Calculated properties

CHGNet 0.3.0 (machine-learned potential) run on intermetallic IrCu2 in No. 139, ε_biax = -0.5% in the (110) plane finished: mean atomic volume = 13.0 A^3/atom
PET-OMat-S (machine-learned potential) run on ZrSi5N8 in I-4 (remark: without LO-TO splitting) finished: top zone-centre optical mode = 940 cm-1
DFT (PBE) run on InAlSb2 in R3m, -3% uniaxial strain along [0001], other dimensions held finished: m_h* (harmonic average over directions) = 0.078 m0, strain energy per atom = 8.391 meV per atom, stress along the uniaxial loading direction (positive for tension) = -2.654 GPa
SevenNet-l3i5 (machine-learned potential) run on HfZr3S8 (hafnium zirconium sulfide) in No. 38 finished: mean atomic volume = 21.2 A^3/atom
DFT-LDA run on intermetallic Ru2NiCu in No. 160 (remark: doubtful: it includes the strain energy of another functional's geometry) finished: ΔH_f = 0.17 eV atom⁻¹
DFT-LDA run on Ga3AsSb2 in No. 156 finished: mean atomic volume = 26.3 A^3/atom
MACE-MPA-0 (machine-learned potential) run on MgZrO3 in Cmcm finished: mean atomic volume = 12.4 A^3/atom
DFT-LDA run on Li2TaOsO6 (lithium tantalum osmium oxide) in No. 146, ε_biax = +2.4% in the (0001) plane finished: near-Fermi-level density of states (DOS, window half-width ≈ 0.2 eV) = 0.552 states/eV per atom, spin polarisation near the Fermi level = 30.58 %, largest on-site spin moment = 0.882 μ_B
PET-OMat-S (machine-learned potential) run on intermetallic Co5Pt2Cu in No. 156 finished: mean atomic volume = 12.5 A^3/atom
MACE-MPA-0 (machine-learned potential) run on intermetallic AuIn4 in No. 68 finished: mean atomic volume = 25.7 A^3/atom
HSE06@PBE run on cubic perovskite lanthanum aluminium oxide, 2 GPa finished: calculated VBM–CBM gap = 5.19 eV [measured: LaAlO3 (perovskite) at ambient pressure: band gap = 5.6 eV (d-state bandgap)]
MACE-MPA-0 (machine-learned potential) run on CSi7 in No. 146, -1% [11-20] uniaxial strain finished: strain energy per atom = 0.372 meV per atom, stress along the uniaxial loading direction (positive for tension) = -0.753 GPa
DFT-LDA run on tetragonal Nb5Ge3 finished: near-Fermi-level density of states (DOS, window half-width ≈ 0.4 eV) = 0.451 states/eV per atom
MACE-MPA-0 (machine-learned potential) run on zinc-blende ZnS finished: mean atomic volume = 20.2 A^3/atom [measured: volume = 20.51 Å³/atom (diffraction)]
DFT (PBEsol) run on CuMn2BiSe4 (copper manganese bismuth selenide) in No. 8, +2% [010] uniaxial strain finished: m_e* = 0.89 m0
rigid-ion Morse (force field) run on Ti2Sn3O10 (titanium tin oxide) in No. 113 finished: θ_D from elastic constants = 666.9 K
Stillinger-Weber (force field) run on wurtzite gallium mononitride, +2.4% [1-100] uniaxial strain finished: strain energy per atom = 5.766 meV per atom, stress along the uniaxial loading direction (positive for tension) = 6.774 GPa
DFT (PBE) run on Hg2BiCl (mercury bismuth chloride) in No. 160, 0.5 GPa finished: dilatation ΔV/V = -2.646 %
r2SCAN+rVV10 run on WSeTe, two-dimensional (2D) nanosheet, both in-plane lattice constants changed by -2.4% finished: calculated VBM–CBM gap = 1.42 eV
WC run on Pb2SSe in No. 129, +1.5% biaxial (001) strain at constant perpendicular cell length (remark: doubtful: the result may owe much to the strain of another method's geometry) finished: calculated minimum vertical band gap = 0.364 eV [measured: unstrained PbS0.5Se0.5 (alloy, Fm-3m): band gap = 0.33 eV (300 K)]
HSEsol run on Sc2Se2Te, two-dimensional (2D) nanosheet finished: calculated VBM–CBM gap = 1.73 eV
revTPSS run on YInN2 (yttrium indium nitride) in No. 156 finished: energy relative to the P-3m1 ordering = -6.519 meV per atom
revPBE run on intermetallic Fe2Co3Ni3 in No. 115 finished: near-Fermi-level density of states (DOS, window half-width ≈ 0.2 eV) = 0.700 states/eV per atom, spin polarisation near the Fermi level = -56.83 %, largest on-site spin moment = 2.871 μ_B
DFT (PBEsol) run on ZrWNbC3 in P3m1 finished: mass density = 9.967 g cm⁻³, average distance from each atom to its closest neighbor = 2.219 Å, unit cell dimension a = 3.167 Å, cell length c = 7.751 Å, ⟨d_NN⟩ (Nb site, 6-fold coordination) = 2.232 Å